Calculated properties

InAs in #36 | PET-OMat-S (machine-learned potential) | mean atomic volume 29.7 Å3/atom [experiment: InAs (F-43m): volume 27.79 Å³/atom (diffraction)]
Pd4Si3Ge in Pm | PET-MAD-S 1.6 (machine-learned potential) | mean atomic volume 15.1 Å3/atom
MgGeAs2 in I-42d | r2SCAN+rVV10 | mean atomic volume 24.5 Å3/atom
PtSnS4 in #10 | vdW-DF-cx | mean atomic volume 20.3 Å3/atom
ZrVCN in #156 | SevenNet-l3i5 (machine-learned potential) | mean atomic volume 11.1 Å3/atom
Ti3ZrB8 in #191 | PBEsol | mean atomic volume 8.8 Å3/atom
RuRh3Ni2 in C2/m | SevenNet-0 (machine-learned potential) | mean atomic volume 13.2 Å3/atom
Ga8Te4SeS3 in P3m1 | PET-OMat-S+D3(BJ) (machine-learned potential) | mean atomic volume 26.0 Å3/atom
CdSb in #61 | LDA | mean atomic volume 27.6 Å3/atom [experiment: volume 28.46 Å³/atom (diffraction)]
YScAl2N4 in P1 | LDA | mean atomic volume 10.5 Å3/atom
Ga3AsP2 in Cc | PBEsol+D3 | mean atomic volume 21.0 Å3/atom
SnGeO4 in #88 | r2SCAN | mean atomic volume 10.4 Å3/atom